DFT results

Within GGA-PBEsol, the (10-10) Mg2PtSi surface in P63/mmc (film 7.4 angstroms in thickness) is found to have an avg. NN distance r_NN of 2.537 Å, an extent of the slab's atomic coordinates along the surface normal of 5.978 Å and a minimum distance between any two atoms of 2.297 Å. The (010) surface of MgZnO2 in C2/m (4.5 Å film) was studied in RPBE, where its calculated smallest valence-to-conduction band gap at the same k-point equals 0.344 eV. When MgZnO2 (alloy, P63mc) is measured, the band gap is 4.5 eV (film). Within LDA, the (110) cadmium(II) selenide surface in Fm-3m (film 4.0 angstroms in thickness) is found to have a surface energy per unit area of 0.5 J/m². Within GGA-PBEsol, anti-NiAs-type niobium(III) nitride is found to have an E_form of -1.4 eV per atom. When NbN (phase not stated) is measured, the formation enthalpy is -56.2 kcal/mol (298 K).